First-principles data

* Cs2SnI6 (Fm-3m): PBEsol volume per atom 42.8 Å^3/atom; vs lab value: volume 43.67 Å³/atom (293 K, diffraction)
* MoZrW$_2$C$_4$ (P2/m): HSE06 volume per atom 10.7 Å^3/atom
* RbRuF6 (R-3m): MS-B86bl volume per atom 19.5 Å^3/atom
* MgRh$_4$Ga$_3$ (Cmmm): r2SCAN volume per atom 13.7 Å^3/atom
* In2S3 (R-3c): HSE06 volume per atom 22.1 Å^3/atom; vs lab value: volume 21.83 Å³/atom (diffraction)
* cubic Hf$_3$N$_4$ (I$\bar{4}$3d): r2SCAN volume per atom 10.8 Å^3/atom; vs lab value: volume 10.75 Å³/atom (diffraction)
* GaAlAs2 (Pmc21): PBEsol volume per atom 22.8 Å^3/atom
* B2 NiTi, at 16 GPa: vdW-DF-cx volume per atom 12.2 Å^3/atom; vs lab value: NiTi (P21/m) at ambient pressure: volume 13.69 Å³/atom (diffraction)
* Ta$_3$PbC (Cmcm): SOGGA11 volume per atom 17.7 Å^3/atom
* sigma-Ta2Al (P42/mnm), +3.6% biaxial strain in the (110) plane: r2SCAN volume per atom 17.8 Å^3/atom
* InGa$_7$Se$_5$S$_3$ (P3m1), at 3 GPa: r2SCAN+D3(BJ) volume per atom 22.2 Å^3/atom
* wurtzstannite copper zinc germanium sulfide: r2SCAN volume per atom 18.5 Å^3/atom
* La$_2$FeAlO$_6$ (C2/m), +1% biaxial strain in the (001) plane: MACE-MPA-0 (machine-learned potential) volume per atom 12.0 Å^3/atom
* 1T-Lu2CCl2 (P-3m1): HSE06+D3(BJ) volume per atom 19.7 Å^3/atom
* ScPb2TaO6 (P4/mbm): HSE06 volume per atom 13.4 Å^3/atom
* KBaMo$_6$Te$_6$ (P$\bar{6}$): PBEsol volume per atom 25.4 Å^3/atom